Calculated properties

TaAu6Al (P4/mmm) by r2SCAN+D3(BJ) → V/N 17.1 Å³ per atom
TiCu2 (P6/mmm) by PET-OMAD-S (machine-learned potential) → V/N 12.7 Å³ per atom
ordered GdCoSi2.5Ge0.5 (Amm2, no. 38) by HISS → V/N 15.5 Å³ per atom
InSb-IV (Cmcm), +2.4% uniaxial strain along [100] by DFT (PBEsol) → V/N 27.6 Å³ per atom; vs lab value: unstrained InSb (F-43m): volume 34.12 Å³/atom (diffraction)
CuKH2 (C2/m, no. 12) by DFT (PBEsol) → V/N 15.5 Å³ per atom
VCu3Se3Te (R3m, no. 160) by OFR2 → V/N 22.0 Å³ per atom
CaK2H3F (Immm, no. 71) by PET-MAD-S 1.6 (machine-learned potential) → V/N 19.5 Å³ per atom
PdSi2 (I4/mcm) by r2SCAN meta-GGA → V/N 14.9 Å³ per atom
Ba4H4ICl3 (I4mm, no. 107) by r2SCAN meta-GGA → V/N 25.0 Å³ per atom
AlGa3N3As (Cm) by PET-OMat-S (machine-learned potential) → V/N 14.1 Å³ per atom
scheelite-type CaMoO4 (I41/a) by r2SCAN meta-GGA → V/N 13.0 Å³ per atom; vs lab value: volume 12.99 Å³/atom (298 K, diffraction)
Au3In2P5 (R3m, no. 160) by HSE06 hybrid DFT → V/N 22.8 Å³ per atom
WGeSi (Fdd2, no. 43) by GAM → V/N 13.6 Å³ per atom
Al2NP (R3m, no. 160), at 10 GPa by SevenNet-l3i5 (machine-learned potential) → V/N 13.6 Å³ per atom
AlNa2H5 (P4/mmm, no. 123) by SevenNet-0 (machine-learned potential) → V/N 12.0 Å³ per atom
Ba2N2H (C2/c, no. 15), -1% biaxial strain in the (001) plane by SevenNet-0 (machine-learned potential) → V/N 21.6 Å³ per atom